{"compound": "montroydite (HgO)", "space_group": "Pnma", "method": "DFT (r2SCAN)", "ΔE_f [eV atom⁻¹]": -0.40, "lab value": "formation enthalpy = -21.71 kcal/mol (montroydite, red form)"}
{"compound": "Cu2 Se1", "space_group": "P42_12, #90", "method": "r2SCAN+rVV10", "ΔE_f [eV atom⁻¹]": -0.09, "lab value": "Cu2 Se1 (P21/c): formation enthalpy = -59.31 kJ/mol (powder, 298.15 K, calorimetry)"}
{"compound": "Pb1 Sc3 Te6", "space_group": "R-3, #148", "method": "DFT (r2SCAN)", "ΔE_f [eV atom⁻¹]": -1.11}
{"compound": "B2 C2 W1", "space_group": "P-6m2, #187", "method": "DFT (r2SCAN)", "ΔE_f [eV atom⁻¹]": 0.23}